When cubic antiperovskite Ca$_3$SnO (+1.5% [111] uniaxial strain, lateral dimensions fixed) is calculated with WC, the strain energy is 2.045 meV atom⁻¹ and the axial stress under uniaxial loading (tensile positive) is 1.970 GPa.

We ran HSE on In3GaAl2As6 in Cm (-1.2% biaxial strain in the (001) plane) and found that its longest center-to-vertex distance in the Ga coordination polyhedron is 2.481 Å and its relative change in the (001) interplanar spacing is 0.963 %.

We ran HSE on Mn2CuSi in F-43m (remark: doubtful: it includes the strain energy of another functional's geometry) and found that its heat of formation is 0.15 eV atom⁻¹.

When PbFe4As10O22 in P-1 (-1% biaxial strain in the (001) plane) is calculated with r2SCAN+rVV10 (remark: not the ground state), the volume is 14.5 Å^3/atom. As measured, unstrained PbFe4As10O22 (P-1) has a volume of 15.02 Å³/atom (diffraction).

When orthorhombic MnFe$_8$Ni$_3$ in No. 47 (cell parameters taken from MnFe$_8$Pd$_3$) is calculated with r²SCAN, the bulk modulus B is 93 GPa.

We ran MN12-SX on orthorhombic CrIrTe in No. 63 and found that its calculated energy band gap is 0.00 eV.

When monoclinic HfSnS$_4$ in No. 10 (cell parameters taken from SnPtS$_4$) is calculated with optB88-vdW, the near-Fermi-level density of states (DOS, window half-width ≈ 0.2 eV) is 0.128 states/eV per atom.

When monoclinic In$_3$PAs$_2$ in No. 6 (ordered, space group Pm, 44% unlike pairs) is calculated with GGA-PBEsol, the Debye temperature (elastic) is 248.6 K.

We ran r²SCAN on orthorhombic ScWN$_3$ in No. 26 and found that its calculated energy band gap is 1.61 eV.

We ran HSE on monoclinic Sr$_2$PtI in No. 11 and found that its calculated energy band gap is 0.00 eV.

When hexagonal Ti$_4$GaSn in No. 187 is calculated with MS-PBEl, the near-Fermi-level density of states (DOS, window half-width ≈ 0.2 eV) is 0.943 states/eV per atom.

When tetragonal Ba$_3$Lu$_2$O$_6$ in No. 139 is calculated with r²SCAN, the calculated energy band gap is 2.79 eV.